DFT results

With PBE+rVV10L, we obtain for cubic Mn (Fm-3m, cubic) (remark: doubtful) a N(E) within ~0.2 eV of EF of 1.493 states/eV per atom, an average band velocity magnitude at EF of 4.021 10⁵ m/s, a GH of 128.6 GPa, a VRH Young's modulus of 336.4 GPa, an elastic stiffness c11 of 400.2 GPa and an elastic stiffness c12 of 237.1 GPa. When Mn (I-43m) is measured, the shear modulus is 77 GPa. When Mn (α, complex cubic, I-43m) is measured, the Young's modulus is 200 GPa.
With SevenNet-l3i5 (machine-learned potential), we obtain for orthorhombic VNbO4 (Pmmm, orthorhombic) a lowest zone-centre optic mode frequency (negative when imaginary) of -167.1 cm-1.
Calculations on Ba2ZrTiO6 (Pmm2) (+1.5% uniaxial strain along [001]) with PBEsol yield an E(ε) − E(0) of 1.536 meV atom⁻¹ and a uniaxial stress σ (positive in tension) of 2.530 GPa.
With r2SCAN, we obtain for In4AlPAs4 (Cm) (-1% biaxial strain in the (010) plane) a cell volume per atom of 26 Å^3/atom.
With r2SCAN, we obtain for hexagonal WSi2 (P6222) (+2.4% biaxial strain in the (0001) plane, other dimensions held) (remark: doubtful: so small a gap may close between the k-points) a theoretical band-gap energy of 0.1 eV. Experiment gives WSi2 (hexagonal, P6222) a band gap of 0.4 eV (film, resistivity vs temperature).
With PBE+U, we obtain for tetragonal SrCaTi2O6 (P4mm, tetragonal) (remark: doubtful) a harmonic average of the effective mass of holes over crystal directions of 1.171 m₀.
With PBE, we obtain for InGaZnO4 (R3m) (+0.75% uniaxial strain along [1-100]) a mean transverse strain ε_trans of -0.254 %.
With r2SCAN, we obtain for cubic Laves phase LuAl2 a theoretical band-gap energy of 0.0 eV. As measured, it has a band gap of 0 eV (a metal, no gap).
Calculations on hexagonal NaTlO (P63mc, hexagonal) ((0001) biaxial strain, ε = +1%) with PBEsol yield a strain perpendicular to the (0001) plane of -0.263 %.
Calculations on orthorhombic AlB2N3 (Cmc21, orthorhombic) ((010) biaxial strain, ε = +0.8%) with TPSS yield a theoretical band-gap energy of 4.5 eV.
With r2SCAN, we obtain for tetragonal MgFeTe2 (P-4m2, tetragonal) (remark: not the ground state) a magnetization M of 1.0 μ_B/atom.
Calculations on tetragonal In2PAs (P-4m2, tetragonal) with PBEsol yield a ρ of 5.202 g/cm^3, a mean NN distance of 2.577 Å, an a of 4.232 Å, a c-axis lattice parameter of 5.981 Å and a shortest interatomic distance involving In of 2.562 Å.
With PBE, we obtain for trigonal MnPdTe2 (P-3m1, trigonal) (-1% uniaxial strain parallel to [0001]) a magnetization M of 0.9 μ_B/atom.
With PET-OMat-S (machine-learned potential), we obtain for Fe4Pt3Pd (Cmmm) (+1% biaxial strain in the (010) plane, other dimensions held) an E(ε) − E(0) of 3.831 meV atom⁻¹ and a mean biaxial stress (tension positive) of 4.281 GPa.
With PET-OMat-S (machine-learned potential), we obtain for monoclinic GaSc3N4 (Cm, monoclinic) a cell volume per atom of 13 Å^3/atom.
With PBE, we obtain for monoclinic ZrW5N6 (C2/m, monoclinic) a cell volume per atom of 11 Å^3/atom.
Calculations on monoclinic Ba3CdF8 (Pm, monoclinic) (+2.4% uniaxial strain parallel to [100]) with PBEsol yield a distance from barium to the furthest atom in its first coordination sphere of 2.975 Å and a mean transverse strain ε_trans of -0.612 %.
Calculations on rhombohedral BiSbSeTe2 (R3m, rhombohedral) (+1.2% uniaxial strain parallel to [0001]) with HSE06@PBE (remark: doubtful: the gap is so narrow that the bands may be crossed or inverted) yield a theoretical smallest valence-to-conduction band gap at the same k-point of 0.094 eV.
With PBEsol, we obtain for Heusler Ni2MnIn a N(E) within ~0.2 eV of EF of 0.664 states/eV per atom, an average band velocity magnitude at EF of 4.703 10⁵ m/s, a spin polarization near the Fermi level of -33.10 %, a maximum local spin moment of 3.472 Bohr magnetons, an orientationally averaged unscreened plasma frequency of 6.082 eV and a product of resistivity and electron mean free path, averaged over directions of 7.812 10⁻¹⁶ Ω m². In experiments on it, the ordered moment is 3.7 μB (for Mn, 15 K, XMCD).
Calculations on Cr4ZrMo3N8 (Cm) (-2.4% uniaxial strain along [010]) with PBEsol yield a N(E) within ~0.4 eV of EF of 0.543 states/eV per atom, an E(ε) − E(0) of 7.964 meV atom⁻¹ and a uniaxial stress σ (positive in tension) of -11.51 GPa.
With LDA, we obtain for In3PSb2 (I4/mmm) (at 2 GPa) a N(E) within ~0.2 eV of EF of 0.540 states/eV per atom.
With LAK, we obtain for tetragonal GeSi9 (I-4m2, tetragonal) a theoretical smallest valence-to-conduction band gap at the same k-point of 1.117 eV.
With LDA, we obtain for orthorhombic TiSnS4 (Imma, orthorhombic) (-1% uniaxial strain parallel to [001]) a cell volume per atom of 20 Å^3/atom.
With PBEsol, we obtain for baddeleyite (ZrO2) ((001) biaxial strain, ε = -1.5%) a distance from oxygen to the furthest atom in its first coordination sphere of 2.251 Å and a strain perpendicular to the (001) plane of 1.581 %.
Calculations on tetragonal Ta3Mo3N4 (P4mm, tetragonal) (+0.5% uniaxial strain parallel to [110]) with r2SCAN yield a lowest zone-centre optic mode frequency (negative when imaginary) of 71.42 cm-1.
With PBEsol, we obtain for orthorhombic Tl4AgScH8 (Cmmm, orthorhombic) a N(E) within ~0.4 eV of EF of 0.282 states/eV per atom.
Calculations on LaAlH6 (R-3m) (+1% biaxial strain in the (0001) plane, other dimensions held) with PBEsol yield a mean NN distance of 1.825 Å, a smallest first-neighbour distance of lanthanum of 2.413 Å and a distance from lanthanum to the furthest atom in its first coordination sphere of 2.417 Å.
With PBE0@PBE, we obtain for BaSrZr2O6 (I4/mmm) a theoretical band-gap energy of 5.8 eV.
Calculations on cubic LiAg2Ge (Fm-3m, cubic) (at the lattice parameters of LiPd2Ge) with LDA (VWN) yield a N(E) within ~0.2 eV of EF of 0.216 states/eV per atom and an average band velocity magnitude at EF of 11.68 10⁵ m/s.
Calculations on In3GaN4 (Pm) (+4.5% shear strain between [001] and [010]) with PBEsol yield a mean NN distance of 2.048 Å, a smallest first-neighbour distance of nitrogen of 1.946 Å and a distance from nitrogen to the furthest atom in its first coordination sphere of 2.201 Å.
Calculations on tetragonal IrPdGe (P4/nmm, tetragonal) with rSCAN yield a N(E) within ~0.2 eV of EF of 0.622 states/eV per atom.
With PET-OMat-S (machine-learned potential), we obtain for cubic MnCoAlSi (F-43m, cubic) an incompressibility of 201 GPa.